DFT results

PtNiGeSi (Pmc21) by DFT-PBE → volume 14.7 Å³ per atom
Sc2InHf2N5 (R-3m), at 3 GPa by DFT-r2SCAN → volume 12.7 Å³ per atom
Zr3N4 (Fd-3m) by DFT (LDA) → volume 13.0 Å³ per atom [experiment: Zr3N4 (I-43d): volume = 10.94 Å³/atom (diffraction)]
ordered W0.5Mo0.5N (Pmm2), (010) in-plane biaxial strain of +0.5% by DFT-PBE → volume 10.3 Å³ per atom
hexagonal close-packed palladium by DFT-PBE → volume 15.4 Å³ per atom [experiment: Pd (Fm-3m): volume = 14.75 Å³/atom (diffraction)]
AgCu3Ni2Sn2 (Pmm2), -0.75% strain applied along the [100] axis by DFT-PBEsol → volume 14.0 Å³ per atom
Nb3Au (Pm-3n) by DFT-PBEsol → volume 17.3 Å³ per atom [experiment: volume = 17.56 Å³/atom (diffraction)]
CdBi2 (I4_122) by DFT-PBE → volume 36.2 Å³ per atom